DFT results

With PBEsol, we obtain for a sheet of Bi2Te3 (+3% uniaxial strain along a shortest lattice vector) an electron effective mass m* of 0.09 m0.
With PBEsol, we obtain for ordered Hf₀.₅Zr₀.₅ [P-6m2, No. 187] (biaxially strained by +1.5% in the (0001) plane) a unit-cell edge length a of 3.217 Å, a length of lattice vector c of 5.011 Å, a density of 9.975 g cm⁻³, a mean distance to the closest neighbouring atom of 3.119 Å, a distance from zirconium to the closest atom in its first coordination shell of 3.119 Å and a first-shell Zr bond distance (max.) of 3.217 Å.
With rVV10, we obtain for WTi₃Se₅TeS₂ [P3m1, No. 156] (sheared by +1.5% between the [1-100] and [0001] axes) a mean distance to the closest neighbouring atom of 2.561 Å, a distance from titanium to the closest atom in its first coordination shell of 2.403 Å and a first-shell Ti bond distance (max.) of 2.592 Å.
Calculations on Cs2AuPCl6 [P4/mmm] with PET-OMAD-S (machine-learned potential) (remark: without LO-TO splitting) yield an ω_max(Γ) of 280 cm⁻¹.
Calculations on TaNiSi [F-43m] with PBE yield a unit-cell edge length a of 5.668 Å, a density of 9.767 g cm⁻³ and a mean distance to the closest neighbouring atom of 2.454 Å.
With PBEsol, we obtain for Hg₃Sb₂P₄ [P-43m, No. 215] a V/N of 26.1 Å3/atom.
Calculations on wurtzite boron nitride ([0001] axis strained uniaxially by +3%) with non-SCC DFTB (tight binding) yield a V/N of 6.5 Å3/atom. Experiment gives unstrained BN (F-43m) a volume of 5.91 Å³/atom (diffraction).
With SevenNet-l3i5+D3(BJ) (machine-learned potential), we obtain for YTaIBr₇ [P1, No. 1] a V/N of 33.4 Å3/atom.
With HSE06@PBE, we obtain for CdMgSSe [P3m1, No. 156] a theoretical Eg of 2.65 eV.
Calculations on ordered Ga₀.₆₂₅Al₀.₃₇₅N [Cm, No. 8] ([001] axis strained uniaxially by -1.5%) with PBEsol yield a theoretical Eg of 2.68 eV.
With MACE-MPA-0 (machine-learned potential), we obtain for SnCd5O6 [P31m] a GH of 17.31 GPa, an aggregate Young's modulus Y (VRH) of 48.54 GPa, a C11 of 110.9 GPa, a C12 of 72.72 GPa, a C13 of 68.00 GPa and a C33 of 107.0 GPa.
Calculations on a freestanding sheet of TiSnS₄ (in-plane εxx = εyy = +1.2%) with PBE yield a mean distance to the closest neighbouring atom of 2.494 Å, a vertical height h between the lowest and highest atoms of 2.863 Å, a distance from sulfur to the closest atom in its first coordination shell of 2.462 Å and a first-shell S bond distance (max.) of 2.640 Å.